the yttrium scandium indium nitride YScIn₂N₄ (P4/mmm, #123) (+3.6% isotropic strain within the (001) plane) was studied in LDA, where its volume equals 13.2 Å³ per atom. InAl4SbAs4 (R3m) was studied in MS2, where its hole mass (harmonic mean over directions) equals 0.282 m_e. intermetallic BaRhZn₂ (R-3m, #166) was studied in r2SCAN, where its volume equals 23.5 Å³ per atom. Experimentally, CaMgSi (Pnma) has a band gap of 0.26 eV (photoemission). calcium magnesium silicide (Pnma, #62) was studied in HSE06, where its theoretical band gap equals 0.31 eV. Experiment gives Cu2ZnSiS4 (Pmn21) at ambient pressure a volume of 18.26 Å³/atom (296 K, diffraction). wurtzite-stannite copper zinc silicon sulfide (under 5 GPa pressure) was studied in SevenNet-l3i5 (machine-learned potential), where its volume equals 17.3 Å³ per atom. Within optB86b-vdW, ZnHf₄C₂P (P-6m2, #187) is found to have an energy of formation of -0.89 eV per atom. Within r2SCAN+rVV10, intermetallic FeAlGa (Fdd2, #43) is found to have a mean electron mass of 3.54 electron masses. Within r2SCAN, molybdenum phosphide (P-6m2, #187) (-1% isotropic strain within the (11-20) plane) is found to have a strain normal to the (11-20) plane of 0.802 %. Within r2SCAN, Li₅PO (P4/mmm, #123) (remark: without LO-TO splitting) is found to have a top optical phonon of 593 cm⁻¹. Rb₂HOBr (P2₁/m, #11) (+1% strain along the [001] axis, no transverse cell relaxation) was studied in PBEsol, where its lowest optical phonon at the zone centre (negative if imaginary) equals 32.93 cm⁻¹, its mean electronic relative permittivity equals 2.597 and its long-wavelength refractive index (mean over directions) equals 1.611. the barium erbium oxide Ba₂Er₂O₅ (C2/m, #12) (ε_biax = +2.25% in the (010) plane, all other strains zero) was studied in rigid-ion Morse (force field), where its energy relative to the unstrained cell equals 10.39 meV/atom and its mean in-plane stress, positive in tension equals 4.105 GPa. Within PET-OMat-S (machine-learned potential), Mg6TeS5 (P31m) is found to have a volume of 24.7 Å³ per atom. Within r2SCAN-L, ScRhAu2 (I4/mmm) is found to have a theoretical band gap of 0.00 eV. In the lab, unstrained ZnO (hexagonal) shows a band gap of 3.2 eV (300 K, direct). zinc oxide (P6₃mc, #186) (ε_biax = +1% in the (11-20) plane, all other strains zero) was studied in PBEsol, where its theoretical band gap equals 0.57 eV. Within PET-OMat-S (machine-learned potential), the osmium oxide Os₂O₅ (C2/m, #12) is found to have a shear modulus (Hill average) of 47.42 GPa, a Young's modulus (Hill average) of 124.3 GPa, a Poisson's ratio (Hill average) of 0.311, a longitudinal speed of sound in a polycrystal of 4.600 km/s, a transverse speed of sound in a polycrystal of 2.409 km/s and an elastic Debye temperature of 338.1 K. Ca2PtIn (P4/mmm) was studied in PET-MAD-S 1.6 (machine-learned potential), where its lowest optical phonon at the zone centre (negative if imaginary) equals 79.75 cm⁻¹.